Computed values

Compound  Symmetry  System  Method  Remark  Enthalpy of formation [eV atom⁻¹]  expt.
KAgH2O2  Amm2  -  WC  doubtful: it includes the strain energy of another functional's geometry  -0.9  -
La3Ti2N3O4  I-4m2  -  r2SCAN+D3(BJ)  doubtful: it includes the strain energy of another functional's geometry  -2.8  -
YAgOS  R3m  -  PBEsol  -  -1.8  -
Ta2Nb4Mn6Ni  R-3m  -  PBE  -  -0.1  -
MoTaN₂  P6̄m2  -  LDA  -  -1.0  -
LiPO₃  R3m  -  PBE+D2  doubtful: it includes the strain energy of another functional's geometry  -2.0  LiPO3 (monoclinic, P2/c): formation enthalpy = -1254.8 kJ/mol (298 K)
CoPdGeSi  Pmm2  -  MS2  doubtful: it includes the strain energy of another functional's geometry  -0.2  -
Ge₂SbGaTe₅  P3m1  -  LDA  -  -0.1  -
Mn₃Co₂Ni₇  P2/m  -  r2SCAN  doubtful: it includes the strain energy of another functional's geometry  -0.1  -
NiSi  P6₃/mmc  -  LAK  doubtful: it includes the strain energy of another functional's geometry  0.2  NiSi (Pnma): formation enthalpy = -86.3 kJ/mol
MgSnF4  Pmn21  -  LDA  doubtful: it includes the strain energy of another functional's geometry  -2.9  -
Sr2MnFeO6  P4/mmm  -  PBE  -  -2.1  -
CoPt₃Al₆  P3m1  -  SevenNet-0 (machine-learned potential)  -  -0.9  -
WTiO₄  Cmmm  -  PBE  -  -2.4  -
YOBiS2  P4/nmm  -  PBE  doubtful: it includes the strain energy of another functional's geometry  -1.7  -
Gd₃ReO₇  Cmcm  -  PBE+U  -  -3.3  -
TiSiC₂  Ima2  -  rVV10  doubtful: it includes the strain energy of another functional's geometry  -0.1  -
ordered SnReSe₀.₅Te₃.₅  P3m1  -  LDA  doubtful: it includes the strain energy of another functional's geometry  0.2  -
MoCr2Ge6  C222  -  LDA  doubtful: it includes the strain energy of another functional's geometry  0.0  -
6H-ZnS  P6₃mc  initialized in form 2 of P63mc  optB88-vdW  -  -1.0  ZnS (sphalerite, F-43m): formation enthalpy = -206 kJ/mol, or -1.068 eV/atom (298 K)
ZrIrCo₅Ge₆  Cmm2  -  SCAN  doubtful: it includes the strain energy of another functional's geometry  -0.3  -
BaMgF₄  R3̄m  -  rev-vdW-DF2  doubtful: it includes the strain energy of another functional's geometry  -3.6  -
ordered Ga₀.₅Al₀.₅As₀.₅Sb₀.₅  P3m1  -  PW91  -  -0.2  -
NiCuIn₂  C2/m  -  PBE  doubtful: it includes the strain energy of another functional's geometry  -0.1  -